Measurements on Ag (Fm-3m) find a volume of 17.06 Å³/atom (diffraction). We ran DFT-r2SCAN on Ag (Fm-3m) and found that its cell volume per atom is 17.3 Å³ per atom.
We ran DFT (LDA) on GeBi<sub>3</sub>SbS<sub>7</sub> (P3m1, no. 156) and found that its cell volume per atom is 23.1 Å³ per atom.
When Co<sub>7</sub>Ti<sub>4</sub>Ge<sub>3</sub>Si<sub>3</sub> (R3m, no. 160) (-1% isotropic strain within the (0001) plane) is calculated with DFT-PBEsol, the cell volume per atom is 12.2 Å³ per atom.
When Mo<sub>4</sub>Te<sub>3</sub> (R-3m, no. 166) is calculated with PBE+D3(BJ), the lowest optical-branch frequency at the BZ center (negative for an imaginary mode) is 37.04 cm-1.